DFT results

Calculations on intermetallic Sc2MnPt9 (space group I4/mmm, #139) (I4/mmm-ordered, unlike-pair fraction 56%) with PET-OMat-S (machine-learned potential) yield a mean atomic volume of 16 Å³/atom.
With PET-OMAD-S (machine-learned potential), we obtain for D019 MoIr3 (uniaxial strain ε = -1.5% along [1-100]) a mean atomic volume of 14 Å³/atom. Experiment gives unstrained MoIr3 (P63/mmc) a volume of 14.29 Å³/atom (diffraction).
Calculations on the sodium iridium fluoride Na2IrF6 (space group P-31m, #162) with PET-OMat-S (machine-learned potential) yield a mean atomic volume of 14 Å³/atom.
With GGA-PBEsol, we obtain for intermetallic Cu6Sn (space group R-3m, #166) a mean atomic volume of 13 Å³/atom.
With PET-OMat-S (machine-learned potential), we obtain for intermetallic Ru3Al2Co7 (space group P3m1, #156) a mean atomic volume of 12 Å³/atom.
Calculations on Cs2NiTeO6 (space group P-3m1, #164) with GGA-PBEsol yield a mean atomic volume of 18 Å³/atom.
With PET-OMAD-S (machine-learned potential), we obtain for the lanthanum palladium arsenide La2PdAs2 (space group P63/mmc, #194) (+3% equibiaxial strain in (0001)) a mean atomic volume of 25 Å³/atom.
With vdW-DF-cx, we obtain for As2O2Se (space group I4/mmm) a mean atomic volume of 15 Å³/atom.
With GGA-PBEsol, we obtain for the barium strontium silicide BaSrSi4 (space group P6/mmm, #191) a mean atomic volume of 23 Å³/atom.
With GGA-PBEsol, we obtain for Cu2ZnCdGa2S6 (space group P1, #1) a mean atomic volume of 19 Å³/atom.
With rev-vdW-DF2, we obtain for Cd5HgS3Se3 (space group P3m1, #156) a mean atomic volume of 28 Å³/atom.
With rVV10, we obtain for β-O (space group R-3m, #166) a mean atomic volume of 17 Å³/atom.
With PET-OMAD-S (machine-learned potential), we obtain for Ga4As3Bi (space group P-43m, #215) a mean atomic volume of 25 Å³/atom.
With GGA-PBEsol, we obtain for intermetallic Mo2WPt6Cu3 (space group Cmmm, #65) (+1% equibiaxial strain in (001)) a mean atomic volume of 14 Å³/atom.
Calculations on Cd4STe3 (space group R3m) with GGA-PBEsol yield a mean atomic volume of 32 Å³/atom.
Calculations on intermetallic WMn2 (space group Fd-3m, #227) with r²SCAN yield a mean atomic volume of 12 Å³/atom.
With EAM (force field), we obtain for intermetallic Fe7Co (space group I4/mmm, #139) a mean atomic volume of 12 Å³/atom.
Calculations on the vanadium tin selenide V2Sn3Se10 (space group P-3m1, #164) (under 8 GPa pressure) with rVV10 yield a mean atomic volume of 22 Å³/atom.
With SevenNet-0 (machine-learned potential), we obtain for Zr6CrAs2 (space group P-62m) (at 5 GPa) a mean atomic volume of 19 Å³/atom.
Calculations on the potassium osmium bromide K2OsBr6 (space group Fm-3m, #225) (uniaxial strain ε = +1% along [111]) with MACE-MPA-0 (machine-learned potential) yield a mean atomic volume of 34 Å³/atom. In experiments on unstrained K2OsBr6 (Fm-3m), the volume is 30.35 Å³/atom (diffraction).
Calculations on intermetallic Zr6FeCd5 (space group Immm, #71) with r²SCAN yield a mean atomic volume of 21 Å³/atom.
With PET-OMat-S (machine-learned potential), we obtain for the uranium iron silicide UFe5Si3 (space group P4/mmm, #123) a mean atomic volume of 13 Å³/atom.
Calculations on ScHSSe (space group Cmc21, #36) with r²SCAN+D3(BJ) yield a mean atomic volume of 22 Å³/atom.
With r²SCAN, we obtain for NaH2PO4 (space group Fdd2, #43) a mean atomic volume of 10 Å³/atom. Measurements on NaH2PO4 (P21/c) find a volume of 10.51 Å³/atom (diffraction).